| Crystal | Symmetry | Method | Result | experimental value |
|---|---|---|---|---|
| Au1 Cs1 Se3 | C2/c, no. 15 | DFT-PBEsol | cell length a 6.511 angstrom; cell length b 13.15 angstrom; lattice parameter c 7.548 angstrom; ρ 6.235 g/cm3; average nearest-neighbor distance ⟨dNN⟩ 2.639 angstrom; ∠(a, c) of the conventional cell 110.9 ° | a = 6.483, b = 13.789, c = 7.651 Å (single crystal, single-crystal X-ray diffraction, on the paper's own axes) |
| Co2 Cu2 Ni1 Ta1 | Imm2, no. 44 | TM | V/N 11.9 Å^3/atom | - |